Calculated properties

Sb2S3, nanosheet, in-plane uniaxial ε = -2%, ⊥ shortest lattice translation by LDA => ionization potential 5.55 eV
ordered MgTe0.75Se0.25 (P-43m, No. 215) by r2SCAN => formation energy -1.15 eV per atom
Rh6PbGe (P-6m2), +2.4% biaxial strain in the (0001) plane by SevenNet-0 (machine-learned potential) => energy relative to the unstrained cell 10.03 meV/atom, mean in-plane stress, positive in tension 3.995 GPa
TiWCP (R3m, No. 160) by PBEsol => density of states within about 0.2 eV of the Fermi level 0.523 states/eV per atom, mean Fermi velocity 3.917 10⁵ m/s
LaCuOS (P4/nmm), +3% uniaxial strain along [110] by PBEsol (remark: without LO-TO splitting) => highest zone-center phonon frequency 471 cm⁻¹
ordered Ta0.25Nb0.75C (R-3m, No. 166) by MACE-MPA-0 (machine-learned potential) => lowest optical phonon at the zone centre (negative if imaginary) 93.43 cm⁻¹
ordered Ge0.5Si2.5N4 (R-3m, No. 166) by r2SCAN (remark: without LO-TO splitting) => highest zone-center phonon frequency 955 cm⁻¹
ScAl3B2N6 (Cm) by r2SCAN => volume 10.2 Å³ per atom
Sn3GeO8 (I-42m), at 10 GPa by rigid-ion Morse (force field) => volume 10.6 Å³ per atom
B20 RuGe (P213, No. 198), at 2 gigapascals by PBE (remark: doubtful: the gap is so narrow that the bands may be crossed or inverted) => calculated smallest direct gap 0.253 eV [expt.: RuGe (B20 cubic, P213) at ambient pressure: band gap 0.15 eV (ceramic, electrical resistivity)]
CsInClBr (P4mm, No. 99) by PBEsol => volume 31.7 Å³ per atom
ordered In0.25Ga0.25Al0.5N (Cm, No. 8) by PBE => mean distance from the N site to its 4 nearest neighbours 1.995 Å
hexagonal La2O3 (P-3m1, No. 164), +1% [0001] uniaxial strain by PBE => energy relative to the unstrained cell 0.404 meV/atom, uniaxial stress, positive in tension 0.915 GPa
CoNiSi2 (P21, No. 4), +1% [001] uniaxial strain by LDA => density of states within about 0.2 eV of the Fermi level 0.415 states/eV per atom
ZnInAlO4 (Imma, No. 74), -4.5% [010] uniaxial strain by r2SCAN => mean electron effective mass 0.29 electron masses
Cs4HFBr2 (Cmmm, No. 65), (010) biaxial strain, ε = -3.6% by PBE => energy relative to the unstrained cell 8.595 meV/atom, mean in-plane stress, positive in tension -1.022 GPa